Sr2P6O17 (P21): calculated and measured properties

Volume: lab: 12.90 Å³/atom (diffraction) | calculated: r²SCAN 13.3 Å³/atom